Experimentally, unstrained AuAl2 (Fm-3m) has a volume of 18.00 Å³/atom (diffraction). With PBE, we obtain for fluorite-type purple plague (+0.8% [001] uniaxial strain) a cell volume per atom of 19 Å^3/atom.